Simulation summary

PbTi(BO₃)₂ (R3̄, rhombohedral) | HSE | volume: 11.4 Å^3/atom
CsPt₄O₈ (R3̄m, rhombohedral) | HSE | volume: 18.5 Å^3/atom
chalcopyrite zinc silicon arsenide | r²SCAN | volume: 21.4 Å^3/atom
MgCu2-type ZrW₂ | r²SCAN | volume: 18.5 Å^3/atom; vs experimental value: volume 18.40 Å³/atom (diffraction)
Sr₉Pb₃N₂ (P3̄m1, trigonal) | r²SCAN | volume: 31.8 Å^3/atom
MnAl2Si (P42/mnm) | r²SCAN | volume: 15.1 Å^3/atom
ordered In₀.₅Al₀.₅O (R3̄m, rhombohedral) | r²SCAN | volume: 11.7 Å^3/atom
chromium tantalate (P2/c, monoclinic) | r2SCAN+U | volume: 10.7 Å^3/atom
lithium strontium orthosilicate (P3₁21, trigonal) | r2SCAN+rVV10 | volume: 11.2 Å^3/atom
Sb₂TeBr (R3̄m, rhombohedral) | HSEsol | volume: 32.4 Å^3/atom
Zr₂Ga (I4/mcm, tetragonal) | r²SCAN | volume: 20.4 Å^3/atom; vs experimental value: volume 20.39 Å³/atom (diffraction)
Sc₂Ni₂Tl (Cmmm, orthorhombic) | r²SCAN | volume: 17.6 Å^3/atom